Compound  Space group  Case  Method  Volume [Å³/atom]  experiment
ordered La2Se0.5S1.5Po  Cm  -  DFT (r2SCAN)  32  -
Mo  Im-3m  +1% uniaxial strain along [110]  spline MEAM (force field)  16  unstrained Mo (Im-3m): volume = 15.58 Å³/atom (diffraction)